{"compound": "monoclinic K2AgAuS2", "space_group": "C2/m, #12", "method": "PBEsol", "bulk elastic modulus [GPa]": 18}
{"compound": "Ba2TiGeO6", "space_group": "P4/mmm", "system": "on the lattice of Ba2ZrGeO6", "method": "HSE12s", "theoretical smallest valence-to-conduction band gap at the same k-point [eV]": 3.656, "median of the optical transition energies [eV]": 9.046}
{"compound": "zinc-blende BeTe", "system": "+2.25% [110]/[001] shear strain", "method": "HSE06", "theoretical E_g [eV]": 2.55, "measured": "unstrained BeTe (F-43m): band gap = 2.8 eV"}
{"compound": "SrCaPd2In4Si2", "space_group": "C2", "method": "HSEsol", "theoretical E_g [eV]": 0.00}
{"compound": "Pb2Cd6Se4Te3S", "space_group": "Fmm2", "method": "HSE06", "theoretical E_g [eV]": 1.56}
{"compound": "tetragonal W2Ir4CuNi", "space_group": "P4/nmm, #129", "system": "+3% equibiaxial strain in (001)", "method": "r2SCAN", "mean atomic volume [Å3/atom]": 14.3}
{"compound": "tetragonal DyCuPb", "space_group": "P4/nmm, #129", "method": "r2SCAN", "DOS within ~0.4 eV of E_F [states/eV per atom]": 1.317, "spin polarization near the Fermi level [%]": -61.30, "maximum spin magnetic moment on a single atom [Bohr magnetons]": 4.814, "total-energy difference E − E(ordered F-43m) [meV/atom]": 323.0}
{"compound": "TiIr2", "space_group": "Pnma", "method": "OFR2", "formation energy from the elements [eV/atom]": -0.78}
{"compound": "K2TeCl4Br2", "space_group": "I4/mmm", "method": "PBEsol", "effective mass of electrons [m0]": 0.45}
{"compound": "monoclinic Ir2P3N", "space_group": "P2_1, #4", "method": "r2SCAN+rVV10", "theoretical smallest valence-to-conduction band gap at the same k-point [eV]": 0.803}
{"compound": "orthorhombic Sc5BiSe4", "space_group": "Immm, #71", "system": "+0.5% equibiaxial strain in (001)", "method": "PBEsol", "DOS within ~0.2 eV of E_F [states/eV per atom]": 0.548, "energy relative to the unstrained structure [meV/atom]": 0.503, "average in-plane stress (tensile positive) [GPa]": 0.719}
{"compound": "TiO2", "space_group": "Fd-3m", "method": "BEEF-vdW", "theoretical smallest valence-to-conduction band gap at the same k-point [eV]": 3.205, "measured": "TiO2 (anatase, I41/amd): smallest direct gap = 3.98 eV (experiment quoted from earlier work)"}
{"compound": "tetragonal Ta2NbMo3", "space_group": "P4/mmm, #123", "method": "PET-OMat-S (machine-learned potential)", "mean atomic volume [Å3/atom]": 16.9}
{"compound": "Ir3RuS8", "space_group": "R-3", "method": "r2SCAN", "DOS within ~0.4 eV of E_F [states/eV per atom]": 0.604}
{"compound": "monoclinic Hf3Si3N8", "space_group": "C2, #5", "method": "PBEsol", "theoretical E_g [eV]": 1.73}
{"compound": "monoclinic InAl3STe5", "space_group": "Cm, #8", "system": "P = 3 GPa", "method": "rVV10", "harmonic average of the effective mass of holes over crystal directions [m0]": 0.658}
{"compound": "hexagonal V2GaGe", "space_group": "P6_3/mmc, #194", "method": "LDA", "mean atomic volume [Å3/atom]": 14.9}
{"compound": "SrAl2S4", "space_group": "I422", "method": "DD-r2SCANH", "theoretical smallest valence-to-conduction band gap at the same k-point [eV]": 5.765}
{"compound": "hexagonal ZnAl2B6", "space_group": "P6/mmm, #191", "system": "ordered P6/mmm structure with 42% unlike-atom pairs", "method": "r2SCAN", "DOS within ~0.4 eV of E_F [states/eV per atom]": 0.103, "E − E(P6/mmm order, 50% unlike pairs) [meV/atom]": -4.417}
{"compound": "Cd4Sb2S", "space_group": "I4/mmm", "method": "r2SCAN", "lattice constant a [Å]": 5.264, "c-axis lattice parameter [Å]": 14.04, "mass density [g/cc]": 6.191, "average nearest-neighbor distance ⟨d_NN⟩ [Å]": 2.624}
{"compound": "cubic Cs2CuSbCl6", "method": "r2SCAN", "Voigt–Reuss–Hill shear modulus [GPa]": 10.20, "Hill Young's modulus E_H [GPa]": 27.87, "C11 [GPa]": 51.63, "C12 [GPa]": 20.45, "C13 [GPa]": 31.05}
{"compound": "Ba3Sn2O7", "space_group": "Cmmm", "method": "MACE-MPA-0 (machine-learned potential)", "remark": "without LO-TO splitting", "highest-frequency Γ mode without LO–TO splitting [1/cm]": 619}
{"compound": "hexagonal IrNi5", "space_group": "P-62m, #189", "method": "v2-sregTM", "DOS within ~0.2 eV of E_F [states/eV per atom]": 1.383, "spin polarization near the Fermi level [%]": -61.53, "maximum spin magnetic moment on a single atom [Bohr magnetons]": 0.765}
{"compound": "orthorhombic NbW2MoS8", "space_group": "Pmm2, #25", "method": "r2SCAN", "DOS within ~0.4 eV of E_F [states/eV per atom]": 0.264}
{"compound": "rhombohedral CsOsF6", "space_group": "R-3m, #166", "system": "ε_[1-100] = +0.5%, uniaxial", "method": "PBEsol", "net spin moment [μB/atom]": 0.38}
{"compound": "tetragonal CoAu3", "space_group": "I4/mmm, #139", "method": "PBEsol+SOC", "remark": "not the ground state", "net spin moment [μB/atom]": 0.44}
{"compound": "orthorhombic La2NiSn", "space_group": "Pnma, #62", "method": "PBEsol", "mean atomic volume [Å3/atom]": 26.8}
{"compound": "trigonal VPtS3Se", "space_group": "P3m1, #156", "system": "↑↓↑↓ spin stacking of (0001) planes", "method": "r2SCAN+D3(BJ)", "mean atomic volume [Å3/atom]": 19.2}
{"compound": "tetragonal Mo2C", "space_group": "I4/mcm, #140", "method": "PET-OMAD-S (machine-learned potential)", "formation energy from the elements [eV/atom]": 0.09, "measured": "Mo2C (hexagonal, P63/mmc): formation enthalpy = -11 kcal/mol"}
{"compound": "trigonal SrAg2SeTe", "space_group": "P3m1, #156", "system": "-1.5% equibiaxial strain in (10-10)", "method": "DD-PBE0", "theoretical E_g [eV]": 1.10}
{"compound": "trigonal Hf3ZrS5Te3", "space_group": "P3m1, #156", "system": "+1.6% equibiaxial strain in (0001)", "method": "MGGAC", "theoretical smallest valence-to-conduction band gap at the same k-point [eV]": 0.532}
{"compound": "N", "space_group": "Immm", "method": "TASK", "E_onset (α = 10 μm⁻¹) [eV]": 10.01, "reflectivity at 589 nm [%]": 2.074, "n(589 nm)": 1.337, "extinction coefficient κ (λ = 589 nm)": 0.000, "n(193 nm)": 1.423, "extinction coefficient κ (λ = 193 nm)": 0.000, "measured": "N2 (solid): refractive index = 1.22 (4 K)"}